Calculations on Ce₂O₂Te (P3̄m1) with SOGGA yield an atomic volume of 19.9 Å³/atom. When Ce2O2Te (I4/mmm) is measured, the volume is 21.38 Å³/atom (diffraction).
With PET-OMat-S+D3(BJ) (machine-learned potential), we obtain for NiCuC4N4 (Cmcm) a K0 of 50 GPa.
Calculations on PtMg₂SrGe (I4mm) with r²SCAN+SOC yield a heat of formation of -0.69 eV per atom.
Calculations on SnPd₆Ta (P4/mmm) with MACE-MPA-0 (machine-learned potential) yield an elastic stiffness constant C44 of 76.25 GPa, a Hill-averaged Poisson ratio of 0.318, a polycrystalline longitudinal sound velocity of 4.629 km s⁻¹, a transverse acoustic velocity vT in polycrystalline form of 2.391 km s⁻¹ and a Debye temperature ΘD from the average sound velocity of 315.7 K.
With PBEsol, we obtain for Ga₄As₂BiP (I4̄) ((110) biaxial strain, ε∥ = +1.6%, ε⊥ = 0) a min. optical phonon freq. at Γ (imag. as negative) of 60.70 1/cm.
With PBEsol, we obtain for CdRbK₃As₂ (R3m) a min. optical phonon freq. at Γ (imag. as negative) of 35.67 1/cm.
Calculations on Co₃ZrB (Pm3̄m) with PBEsol yield an atomic volume of 11.2 Å³/atom.
Calculations on Ti₃W₆AlTa₂ (Imm2) with SOGGA yield a heat of formation of -0.03 eV per atom.